Computed values

Formula	Symmetry	Case	Functional	Result	measured
ClHfS	Pmmn	-	HSE06+D3	computed band gap 0.00 eV	-
Al$_2$B$_2$MgO$_7$	P-31c	-	DFT-HSE06	magnetization M 0.00 μB per atom	-
FePd$_2$Te$_2$	Ibam	no spin	DFT-r2SCAN	ρ 9.48 g/cc; atomization energy per atom 3.59 eV/atom; density of states at the Fermi level 0.541 per eV per atom	-
rubidium tetrafluoroferrate(III)	Pbcm	-	r²SCAN+rVV10	E$_{form}$ -2.85 eV/atom	-
BaRhSi	P4/nmm	-	DFT-PBE	E$_{form}$ -0.77 eV/atom	-
B$_2$Ba$_2$PdPt$_2$	C2/m	-	DFT-r2SCAN	mean atomic volume 18.7 Å³ per atom	-
Ga$_2$NiYb	Cmcm	-	DFT-r2SCAN	bulk modulus B 81 GPa	-
CuO$_3$V	Cmcm	-	DFT-r2SCAN	mean atomic volume 13.7 Å³ per atom	-
Ag2Cr3NbS8	C2	-	DFT-r2SCAN	E$_{form}$ -0.87 eV/atom	-
magnesium selenide	P4$_2$/mnm	-	DFT-HSE06	computed band gap 3.66 eV	MgSe (zinc blende, F-43m): band gap = 4.05 eV (300 K)
GdInO3	P63/mmc	-	DFT-r2SCAN	mean atomic volume 14.5 Å³ per atom	GdInO3 (P63cm): volume = 14.27 Å³/atom (273 K, diffraction)
Hf2SnO2S4	P-3m1	-	r²SCAN+rVV10	ρ 6.23 g/cc; energy relative to competing phases 51 meV atom⁻¹; atomization energy per atom 5.90 eV/atom	-